Computed values

formula, symmetry, case, method, remark, highest zone-center phonon frequency [cm⁻¹], measured
Al₄P₂AsSb, Pmm2, uniaxially strained by +3% along [001], GFN1-xTB (tight binding), without LO-TO splitting, 403, -
BiZn₂CaSb, Pmmm, -, PET-OMAD-S (machine-learned potential), without LO-TO splitting, 262, -
ordered Si₀.₅Ge₀.₅, P3̄m1, -, PET-OMat-S (machine-learned potential), without LO-TO splitting, 459, "Si0.5Ge0.5 (diamond-type random alloy, Fd-3m): highest zone-centre phonon = 490 cm⁻¹ (film, 300 K, Raman scattering)"
LiScSTe, Pmm2, -, PBEsol, without LO-TO splitting, 414, -